DFT results

| Crystal | Space group | System | Theory | Remark | Result | measured |
|---|---|---|---|---|---|---|
| Mg3Hf2O7 | No. 36 | +1.5% isotropic strain within the (001) plane | vdW-DF-C09 | - | hole mass (harmonic mean over directions) 0.922 m_e | - |
| RuCo | No. 221 | - | PBEsol | doubtful | magnetic moment 0.8 μB per atom | - |
| TaZrTi2Si4 | No. 6 | - | MACE-MPA-0 (machine-learned potential) | - | formation energy -0.7 eV per atom | - |
| Zn3InAlO6 | No. 160 | - | LDA | - | volume 11 Å³ per atom | - |
| TiTaCN | No. 123 | - | PET-MAD-S 1.6 (machine-learned potential) | without LO-TO splitting | highest zone-center phonon 571 cm⁻¹ | - |
| Heusler TiCo2Sn | - | - | vdW-DF-C09 | doubtful: the smearing may have much effect on the result | density of states within about 0.2 eV of the Fermi level 0.710 states/eV per atom; mean Fermi velocity 2.033 10⁵ m/s; spin polarisation near the Fermi level -10.74 %; largest spin moment on one atom 0.847 μB | ordered moment 1.03 μB (for Co, Moment per Co) |
| In5AlP5As | No. 156 | uniaxially strained by +0.8% along [1-100] | PBEsol | - | mean transverse strain -0.221 % | - |
| HfZr3C4 | C2/m | - | revPBE | doubtful: it includes the strain energy of another functional's geometry | formation energy -1.0 eV per atom | - |
| CrTiNbN3 | No. 156 | - | PBEsol | - | volume 9 Å³ per atom | - |
| ordered Hg0.25Mg0.75S | No. 156 | - | PBE+D3(BJ) | - | hole mass (harmonic mean over directions) 0.494 m_e | - |
| Sn4GeS5Se5 | No. 156 | -4.5% isotropic strain within the (0001) plane | PBE+D3(BJ) | - | strain normal to the (0001) plane 3.931 % | - |
| RuSi2 | No. 225 | same cell size and shape as NiSi2 | SevenNet-0 (machine-learned potential) | without LO-TO splitting | highest zone-center phonon 304 cm⁻¹ | - |
| PtNiSi2 | No. 31 | - | AM05 | - | formation energy -0.6 eV per atom | - |
| TiGa3O6 | No. 146 | same cell size and shape as TiIn3O6 | PBE | - | density of states within about 0.2 eV of the Fermi level 0.203 states/eV per atom | - |
| InAl2P3 | No. 156 | uniaxially strained by -1% along [1-100] | GFN1-xTB (tight binding) | - | energy relative to the unstrained cell 0.607 meV/atom; uniaxial stress, positive in tension -0.848 GPa | - |
| WS3 | No. 130 | - | HSE06@PBE | - | computed smallest direct gap 1.334 eV | - |
| alpha-cristobalite SiO2 | No. 96 | shear strain of +6.75% between the [001] and [100] directions | Vashishta (force field) | - | energy relative to the unstrained cell 6.010 meV/atom; shear stress 2.109 GPa | - |
| CoNiGeSi | No. 26 | uniaxially strained by -3% along [100] | PBEsol | - | density of states within about 0.2 eV of the Fermi level 0.356 states/eV per atom; energy relative to the unstrained cell 2.206 meV/atom; uniaxial stress, positive in tension -1.757 GPa | - |
| MgGeN2 | No. 156 | +3% [0001] uniaxial strain, lateral dimensions fixed | MACE-MPA-0 (machine-learned potential) | - | lowest optical phonon at the zone centre (negative if imaginary) 149.5 cm⁻¹ | - |
| Y6ScAlN8 | No. 12 | +1% isotropic strain within the (001) plane | revPBE | - | computed smallest direct gap 0.656 eV | - |
| AgPS2 | R-3 | - | PET-MAD-S 1.6 (machine-learned potential) | - | formation energy -0.2 eV per atom | - |
| Sb4N3F3 | No. 12 | external pressure of 6 GPa | PBEsol | - | lattice constant a 11.82 Å; lattice constant b 3.527 Å; lattice constant c 9.199 Å; density 6.996 g/cm³; mean distance to the nearest neighbour 2.168 Å; shortest distance from N to its first shell of neighbours 2.080 Å | - |
| Hf2TiS3Se3 | No. 8 | - | HSE06 | - | computed band gap 0.9 eV | - |
| B1 SiC | - | - | PBE | doubtful: it includes the strain energy of another functional's geometry | formation energy 0.5 eV per atom | SiC (cubic, beta, F-43m): formation enthalpy -65.3 kJ/mol (298.15 K) |